Calculated properties

1. SrInSn4 (space group No. 71): DFT (LDA) reflectance at 589 nm 73.36 %, refractive index n (λ = 589 nm) 2.220, imaginary refractive index (589 nm) 4.793, refractive index n (λ = 193 nm) 0.456, imaginary refractive index (193 nm) 1.935
2. rock salt lithium chloride (space group No. 225): rev-vdW-DF2 V/N 17 Å3/atom; vs experimental value: volume = 17.00 Å³/atom (diffraction)
3. Ti2Nb3Ru5 (space group No. 123): PBEsol+SOC DOS within ~0.2 eV of EF 0.939 states/eV per atom
4. CaGa2Bi2 (space group No. 194): hybrid DFT (HSE06) heat of formation -0.4 eV atom⁻¹
5. SbBPAs (space group R3m): r²SCAN+D3(BJ) V/N 18 Å3/atom
6. Sc7Ni2Te2 (space group No. 44), +1.5% uniaxial deformation along [100]: hybrid DFT (HSE06) DOS within ~0.4 eV of EF 0.595 states/eV per atom, total energy per atom referenced to zero strain 1.593 meV/atom, stress along the uniaxial loading direction (positive for tension) 1.547 GPa
7. BaGe3O4 (space group P-62c): DD-PBE0 computed electronic band gap 3.4 eV
8. YTaN2O (space group P3221): DFT (r2SCAN) (remark: without LO-TO splitting) maximum zone-center phonon frequency (no LO-TO splitting) 931 1/cm
9. MnPd (space group No. 123): DFT (r2SCAN) (remark: not the ground state) DOS within ~0.2 eV of EF 0.378 states/eV per atom, average band velocity magnitude at EF 7.107 10⁵ m/s, spin polarization near EF -23.00 %, maximum spin magnetic moment on a single atom 4.144 μ_B; vs experimental value: MnPd (CuAuI type, P4/mmm): ordered moment = 4.4 μB (for Mn, 298 K, neutron diffraction)
10. TaNbRuCo3 (space group No. 160), (11-20)-plane biaxial strain: +1.6%: DFT (PBEsol) cell parameter a 4.781 Å, c 12.17 Å, ρ 11.58 g/cm^3, average nearest-neighbor distance 2.503 Å, shortest Nb–neighbor distance in the first coordination shell 2.772 Å, longest Nb bond length in the first coordination shell 2.991 Å
11. Pt5NiSnSi2 (space group No. 119): DFT (PBEsol) heat of formation -0.6 eV atom⁻¹
12. Ag2InGaS4 (space group No. 121): PET-MAD-S 1.6+D3(BJ) (machine-learned potential) heat of formation -0.6 eV atom⁻¹
13. Rb3KCa2Pb2 (space group No. 6), (100)-plane biaxial strain: +1.5%: optB88-vdW computed electronic band gap 0.0 eV
14. ordered MgSe0.5S0.5 (space group No. 115), -1% uniaxial deformation along [100]: DFT (r2SCAN) total energy per atom referenced to zero strain 0.436 meV/atom, stress along the uniaxial loading direction (positive for tension) -0.562 GPa
15. PbZrS3 (space group No. 221): HSE06+BSE median photon energy hν for optical transitions 3.073 eV
16. AgAl3 (space group No. 194): OFR2 DOS within ~0.2 eV of EF 0.447 states/eV per atom
17. CdHgGe2P3As (space group No. 1): DFT (r2SCAN) median photon energy hν for optical transitions 3.409 eV
18. ZrO2 (space group Pnma), at 1.5 GPa: DFT (PBEsol) (remark: doubtful) directionally averaged hole effective mass (harmonic mean) 1.215 m0
19. HgBe4S2Te3 (space group No. 160): DFT (r2SCAN) ρ 5.293 g/cm^3, average nearest-neighbor distance 2.296 Å, cell parameter a 3.896 Å, c 48.94 Å, mean distance between the beryllium site and the 4 closest atoms 2.344 Å
20. Hf3InC (space group No. 63): DFT (PBEsol) DOS within ~0.2 eV of EF 0.554 states/eV per atom
21. SrAsH (space group No. 160), (0001)-plane biaxial strain: -0.75%: vdW-DF-cx average electron effective mass 0.33 m0
22. VN4 (space group No. 2): PET-OMat-S (machine-learned potential) (remark: not the ground state) V/N 8 Å3/atom
23. Rb3NaAu2Bi2 (space group Pm): DFT (r2SCAN) (remark: doubtful) directionally averaged hole effective mass (harmonic mean) 1.478 m0
24. Tl2LiAgBr2Cl2 (space group No. 25): DFT (PBEsol) ρ 5.789 g/cm^3, average nearest-neighbor distance 2.695 Å, cell parameter a 4.114 Å, b-axis length 5.293 Å, c 9.935 Å, mean distance between the thallium site and the 14 closest atoms 3.726 Å